DFT results

compound & space group & system & theory & result & lab value \\
\hline
WMoSe2Te2 & P-6m2 & +1.5% biaxial strain in the (0001) plane & PET-OMat-S+D3(BJ) (machine-learned potential) & energy relative to the unstrained structure 5.797 meV per atom; mean in-plane stress (negative in compression) 2.714 GPa & - \\
GaAs & - & - & DFT-PBE & cell volume per atom 23.7 Å³ per atom & volume 22.59 Å³/atom (diffraction) \\